Measurements on SrTiO3 (Pm-3m) at ambient pressure find a volume of 11.91 Å³/atom (diffraction). When cubic strontium titanate (space group Pm-3m, no. 221) (external pressure of 20 GPa) is calculated with rigid-ion Morse (force field), the volume is 11.0 Å³ per atom. Experiment gives Be (P63/mmc) a = 2.286, c = 3.589 Å (hcp, single crystal, 300 K, single-crystal energy-dispersive XRD) and a density of 1.86 g/cm³ (hcp). When Be (space group P63/mmc) is calculated with GGA-PBEsol, the length of lattice vector a is 2.257 angstrom, the cell length c is 3.562 angstrom, the density is 1.905 g/cm3, the mean NN distance is 2.207 angstrom and the minimum distance from Be to any other atom is 2.207 angstrom. When HfZr3WC5 (space group R3m, no. 160) (+3% [11-20] uniaxial strain) is calculated with PET-OMAD-S (machine-learned potential), the strain-induced change in total energy is 11.80 meV per atom and the tension-positive uniaxial stress is 10.44 GPa. When Sn3SSe5 (space group P3m1, no. 156) is calculated with optB88-vdW, the C13 is 17.56 GPa, the C33 is 28.06 GPa, the C44 is 9.34 GPa and the ν (Hill average) is 0.268.